DFT results

Compound & Space group & experiment & Functional & Refractive index n & Double refraction \\
\hline
Ca24Ru5VO36 & P-3 & - & HSE06, on the structure from r²SCAN, of the electrons alone, at long wavelengths & 2.046 & 0.053 \\
BC4CuN4 & P-43m & - & r²SCAN, of the electrons alone, at long wavelengths & 1.767 & 0.000 \\
scheelite O4ScV & - & - & r²SCAN, of the electrons alone, at long wavelengths & 2.351 & 0.166 \\
NbO5V & Pnma & - & r²SCAN, of the electrons alone, at long wavelengths & 2.197 & 0.042 \\
monoclinic Ga2Se3 & - & Ga2Se3 (F-43m): refractive index = 2.7 (Wemple-DiDomenico fit to the index from reflectance below the gap) & r²SCAN, of the electrons alone, at long wavelengths & 2.634 & 0.083 \\
SrCu2O2 & I41/amd & - & r²SCAN, of the electrons alone, at long wavelengths & 2.358 & 0.070 \\
rhombohedral double perovskite Ba2BiO6Sb & - & - & r²SCAN, of the electrons alone, at long wavelengths & 2.214 & 0.031 \\
olivine-type Cd2GeO4 & Pnma & - & HSEsol, of the electrons alone, at long wavelengths & 1.899 & 0.067 \\
La2MgO2Se2 & P-4m2 & - & r²SCAN, of the electrons alone, at long wavelengths & 2.279 & 0.078 \\
Al6O11Sr2 & Pnnm & - & r²SCAN, of the electrons alone, at long wavelengths & 1.700 & 0.011 \\
langasite-type Ga5La3O14Sn & - & - & PBEsol, of the electrons alone, at long wavelengths & 2.039 & 0.019 \\
Bi3O6Y & R-3 & - & r²SCAN, of the electrons alone, at long wavelengths & 2.259 & 0.101 \\
O3SnZr & R-3 & - & HSE06+D3, of the electrons alone, at long wavelengths & 2.117 & 0.159 \\
La2MgO6Ti & P2_1/c & - & HSE06, of the electrons alone, at long wavelengths & 2.112 & 0.031 \\
hexagonal Bi2Ge2Te5 & - & - & r²SCAN, of the electrons alone, at long wavelengths & 5.892 & 1.151 \\